{"formula": "Mn3Pt", "sg": "P-4m2", "case": "-2.25% (001) biaxial strain", "measured": "unstrained Mn3Pt (Pm-3m): ordered moment 3 μB (for Mn, 77 K, neutron powder diffraction)", "xc": "DFT (r2SCAN)", "D(E) averaged from about 0.4 eV below to about 0.4 eV above EF [states/eV per atom]": 0.624, "maximum local spin moment [μ_B]": 3.421}
{"formula": "CdMn4P4S", "sg": "I4/mmm", "xc": "PW91", "remark": "doubtful: it includes the strain energy of another functional's geometry", "formation enthalpy [eV per atom]": 0.0}
{"formula": "Sr2HfPbO6", "sg": "P4/mmm", "xc": "MACE-MPA-0 (machine-learned potential)", "volume [Å3/atom]": 15}
{"formula": "CaNiB3O7", "sg": "Cmme", "xc": "PBE+U", "a [Å]": 8.039, "length of lattice vector b [Å]": 11.78, "c lattice constant [Å]": 4.501}
{"formula": "KBiZr2O6", "sg": "P4/mmm", "xc": "DFT-PBE", "formation enthalpy [eV per atom]": -2.5}
{"formula": "Si2GeSn", "sg": "Pm", "xc": "PET-MAD-S 1.6 (machine-learned potential)", "remark": "without LO-TO splitting", "ω_max(Γ) [1/cm]": 457}
{"formula": "Ga3AlP4", "sg": "P3m1", "case": "+2% uniaxial strain along [0001], other dimensions held", "xc": "DFT-PBEsol", "mh* (harmonic average over directions) [m_0]": 0.272, "total energy per atom referenced to zero strain [meV per atom]": 4.327, "uniaxial tensile stress (negative in compression) [GPa]": 3.546}
{"formula": "ordered Bi2Se0.5Te2.5", "case": "2D sheet, uniaxial Δa/a0 = +2% at fixed transverse dimensions, with a the shortest lattice vector", "xc": "DFT-PBE", "remark": "doubtful", "ionisation energy [eV]": 5.7}